- rock-salt LiCl (Fm-3m): r2SCAN meta-GGA volume 17 Å³ per atom [lab value: volume 17.00 Å³/atom (diffraction)]